{"formula": "AgPdRhTi", "sg": "Pmmm, no. 47", "xc": "DFT-LDA", "remark": "doubtful: it includes the strain energy of another functional's geometry", "formation enthalpy [eV per atom]": -0.44}
{"formula": "Co2RuV", "sg": "P4/mmm, no. 123", "xc": "BEEF-vdW", "formation enthalpy [eV per atom]": -0.11}
{"formula": "ZnPtRhTa", "sg": "I-4m2, no. 119", "xc": "r2SCAN meta-GGA", "formation enthalpy [eV per atom]": -0.67}
{"formula": "Ta2Ru2VN5", "sg": "P-6m2", "xc": "r2SCAN meta-GGA", "formation enthalpy [eV per atom]": -0.42}
{"formula": "chalcopyrite zinc silicon arsenide", "sg": "I-42d, no. 122", "xc": "PET-OMAD-S (machine-learned potential)", "formation enthalpy [eV per atom]": -0.17, "observed": "formation enthalpy = -92.9 kJ/mol"}
{"formula": "CoY6O12", "sg": "R-3, no. 148", "xc": "DFT (PBEsol)", "formation enthalpy [eV per atom]": -2.97}
{"formula": "NaCd2InSe2S2", "sg": "Fmm2", "xc": "r2SCAN+D3(BJ)", "remark": "doubtful: it includes the strain energy of another functional's geometry", "formation enthalpy [eV per atom]": -0.91}
{"formula": "V2CAl", "sg": "R-3m, no. 166", "xc": "SevenNet-0 (machine-learned potential)", "formation enthalpy [eV per atom]": -0.55, "observed": "V2CAl (P63/mmc): formation enthalpy = -188 kJ/mol (give or take 0.037, at 298 K, from a reaction's equilibrium temperature)"}